Computed values

1. rutile manganese difluoride: r²SCAN0 single-crystal elastic constant C33 180 GPa, single-crystal elastic constant C44 30.8 GPa, single-crystal elastic constant C66 77.5 GPa; vs experiment: C33 = 165.3 GPa (295 K, average of earlier room-temperature measurements), C44 = 30.9 GPa (rutile, single crystal, resonance frequency), C66 = 74.42 GPa (single crystal, 200 K, ultrasonic velocity)
2. tetragonal trizinc diphosphide: HSEsol calculated smallest direct gap 1.09 eV; vs experiment: band gap = 1.5 eV (300 K, direct)